Computed values

Calculations on BiSnCuAu in Pmm2, no. 25 with PBE yield a formation energy of -0.02 eV atom⁻¹.

Calculations on FeCaOS in Pmmm, no. 47 with MACE-MPA-0 (machine-learned potential) yield a mean atomic volume of 18.3 Å3/atom. In experiments on FeCaOS (P63mc), the volume is 17.29 Å³/atom (293 K, diffraction).

With LDA, we obtain for Th2N2Se in I4/mmm a minimum optical phonon frequency ω$_{min}$ at the Γ point (imaginary modes negative) of 66.59 cm-1, a relative permittivity ε$_{r}$ (electronic contribution, averaged over directions) of 9.210, an orientationally averaged refractive index in the long-wavelength limit of 3.035 and an extraordinary minus ordinary refractive index of -0.230.

Calculations on ordered Mo$_{0.5}$W$_{0.5}$N in P$\bar{6}$m2, no. 187 (ordered P$\bar{6}$m2 structure with 6% unlike-atom pairs) with PET-OMAD-S (machine-learned potential) yield a mean atomic volume of 9.9 Å3/atom.